Compound & Space group & Case & Functional & Remark & Result & measured \\
\hline
LiSc$_2$TaO$_6$ & P2$_1$/c & - & DFT (PBEsol) & - & elastic-constant Debye temperature T$_D$ 491.3 K & - \\
RbBrF$_2$ & R$\bar{3}$m & -2.25% equibiaxial strain in (0001), other strain components zero & r2SCAN meta-GGA & - & mean NN distance 2.173 Å; shortest Rb–X distance (X in the first shell) 2.775 Å; maximum distance from Rb to its first-shell neighbors 2.775 Å & - \\
Al2CS & I-42d & - & DFT (PBEsol) & - & minimum optical phonon frequency ω$_{min}$ at the Γ point (imaginary modes negative) 184.1 cm⁻¹; direction-averaged optical dielectric constant 6.703; n$_{avg}$ (long-wavelength limit, mean over directions) 2.589 & - \\
BaZnIn$_3$ & I$\bar{4}$m2 & - & HSE06 hybrid DFT & without LO-TO splitting & highest optical phonon frequency at Γ 153 cm⁻¹ & - \\
HgHfN$_2$ & R$\bar{3}$m & - & r2SCAN meta-GGA & - & direction-averaged hole mass m$_h$ (harmonic mean) 0.487 m₀ & - \\
zirconium(IV) nitride & R$\bar{3}$m & ε$_{biax}$ = +1.6% in the (0001) plane & r2SCAN meta-GGA & without LO-TO splitting & highest optical phonon frequency at Γ 662 cm⁻¹ & - \\
LaYGaIn & F$\bar{4}$3m & - & r2SCAN meta-GGA & - & electronic DOS in a window of about ±0.2 eV centered on the Fermi energy 0.468 states/eV per atom; mean magnitude of the group velocity on the Fermi surface 4.994 10⁵ m/s; Drude ħω_p (rms average over x, y and z) 3.877 eV; direction-averaged ρλ 21.89 10⁻¹⁶ Ω m² & - \\
spinel MgV$_2$O$_4$ & - & +1.6% [001] uniaxial strain & r2SCAN+rVV10 & not the ground state & electronic DOS in a window of about ±0.4 eV centered on the Fermi energy 0.499 states/eV per atom; spin polarization around the Fermi energy 99.49 %; maximum site-projected spin moment 1.641 μ_B; strain energy per atom 0.486 meV/atom; uniaxial stress σ (positive in tension) 1.074 GPa & MgV2O4 (Fd-3m): ordered moment = 0.47 μB (for V, the component along c, at a low temperature, by neutron diffraction, on a single crystal) \\
CaPdO$_3$ & P6$_3$mc & - & HSE06 hybrid DFT & - & theoretical VBM–CBM gap 3.41 eV & - \\
Ag$_5$Cu & Pmmm & - & EAM (force field) & - & G$_{VRH}$ 33.51 GPa; E$_{Hill}$ 91.41 GPa; Poisson's ratio from the Hill-averaged bulk and shear moduli 0.364; polycrystalline longitudinal elastic wave velocity v$_l$ 3.923 km/s; transverse elastic wave velocity in the polycrystal 1.815 km/s; elastic-constant Debye temperature T$_D$ 239.6 K & - \\
bismuth telluride bromide & P2$_1$/m & - & DD-r2SCANH+SOC & - & theoretical VBM–CBM gap 1.09 eV & BiTeBr (P3m1): band gap = 0.54 eV \\
LaAgZn$_2$ & R$\bar{3}$m & - & PET-OMat-S (machine-learned potential) & doubtful: it relaxed to a cell whose proportions differ from the given one's by over 8% & atomic volume 22.0 Å³ per atom & - \\
In3P2As & Imm2 & - & r2SCAN meta-GGA & - & minimum optical phonon frequency ω$_{min}$ at the Γ point (imaginary modes negative) 60.40 cm⁻¹; mean κ$_{lat}$ (T = 300 K) 41.38 W/(m K); κ$_l$,avg (300 K, no isotope scattering) 41.53 W/(m K) & - \\
wurtzite zinc(II) oxide & - & - & HSE06 hybrid DFT & - & theoretical direct gap E$_g$,dir 2.510 eV & band gap = 3.3 eV (adamantine, 300 K) \\
ordered RbBeBr$_{0.5}$Cl$_{2.5}$ & Cm & - & AM05 & doubtful: it includes the strain energy of another functional's geometry & formation enthalpy -1.61 eV/atom & - \\
Mg$_4$Se$_3$O & P$\bar{4}$3m & with the lattice vectors of Mg$_4$Te$_3$O & HSE06 hybrid DFT & without LO-TO splitting & highest optical phonon frequency at Γ 305 cm⁻¹ & - \\
Cu$_2$In$_4$SbPTe$_4$ & C222 & - & r2SCAN meta-GGA & - & minimum optical phonon frequency ω$_{min}$ at the Γ point (imaginary modes negative) 43.50 cm⁻¹ & - \\
TaTiCrRu & P4mm & - & DFT (PBEsol) & - & bulk elastic modulus 229 GPa & - \\
ordered Ge$_{0.125}$Si$_{0.875}$ & R3 & - & GFN1-xTB (tight binding) & - & electronic DOS in a window of about ±0.2 eV centered on the Fermi energy 0.146 states/eV per atom & - \\
AgBTeSe & I212121 & - & r2SCAN meta-GGA & - & atomic volume 21.6 Å³ per atom & - \\
ordered Si$_{0.5}$Ge$_{1.5}$C$_3$ & Cm & - & HSE06 hybrid DFT & - & atomic volume 10.5 Å³ per atom & - \\
ordered Hf$_{0.5}$Zr$_{0.5}$C & P4/mmm & - & DFT-LDA & - & electronic DOS in a window of about ±0.4 eV centered on the Fermi energy 0.152 states/eV per atom & - \\
Au5Al & P-62m & - & rev-vdW-DF2 & - & electronic DOS in a window of about ±0.2 eV centered on the Fermi energy 0.299 states/eV per atom & - \\
GaB$_3$Sb$_2$As$_2$ & Cm & -2% [010] uniaxial strain & HSE06 hybrid DFT & doubtful: the gap is so narrow that the bands may be crossed or inverted & theoretical direct gap E$_g$,dir 0.509 eV & - \\